Sn3HfO8 [Pmmm] by revTPSS (remark: doubtful: it includes the strain energy of another functional's geometry) -> ΔH_f -2.23 eV atom⁻¹
ordered In0.5Ga0.5S0.5Se0.5 [R3m] by SevenNet-0+D3(BJ) (machine-learned potential) -> ΔH_f -0.58 eV atom⁻¹
HgPSe3 [C2/c] by r²SCAN+rVV10 (remark: doubtful: it includes the strain energy of another functional's geometry) -> ΔH_f -0.18 eV atom⁻¹
Sc3Sb2AsSe3Te6, isolated sheet by WC -> ΔH_f -0.73 eV atom⁻¹
Hf3S5Se [Cm], isolated sheet, 1 monolayer by SevenNet-0+D3(BJ) (machine-learned potential) -> ΔH_f -1.54 eV atom⁻¹
zinc-blende GaP by MACE-MPA-0 (machine-learned potential) -> ΔH_f -0.43 eV atom⁻¹; vs lab value: formation enthalpy -103.8 kJ/mol (from red phosphorus)
α-quartz SiO2 [P3_221] by RPBE (remark: doubtful: it includes the strain energy of another functional's geometry) -> ΔH_f -2.52 eV atom⁻¹; vs lab value: formation enthalpy -910.9 kJ/mol (298 K, Kubaschewski thermochemical tables)
Sr2Sb2BiP [Imma] by DFT-r2SCAN -> ΔH_f -0.66 eV atom⁻¹
GePb3C3Sn [Pmm2] by DFT (LDA) -> ΔH_f 1.11 eV atom⁻¹
La3CuGeSe7 [P6_3] by PET-OMat-S (machine-learned potential) -> ΔH_f -1.42 eV atom⁻¹
ordered In0.75Ga0.25Te0.25Se0.75 [Cm], isolated sheet, 1 monolayer by PBE+D3(BJ) -> ΔH_f -0.36 eV atom⁻¹
fluorite-type CoSi2 [Fm-3m] by PW91 (remark: doubtful: it includes the strain energy of another functional's geometry) -> ΔH_f -0.45 eV atom⁻¹; vs lab value: formation enthalpy -24.6 kcal/mol (298 K)
Hf2TiSe6 [R-3] by DFT-PBE (remark: doubtful: it includes the strain energy of another functional's geometry) -> ΔH_f -1.25 eV atom⁻¹
BiSbSe2Te [P2/m] by PBE+D3(BJ) -> ΔH_f -0.25 eV atom⁻¹
In3AsP2 [Cc] by WC (remark: doubtful: it includes the strain energy of another functional's geometry) -> ΔH_f -0.21 eV atom⁻¹
ScSnGeSbSe2S3 [P3m1] by DFT (LDA) (remark: doubtful: it includes the strain energy of another functional's geometry) -> ΔH_f -0.74 eV atom⁻¹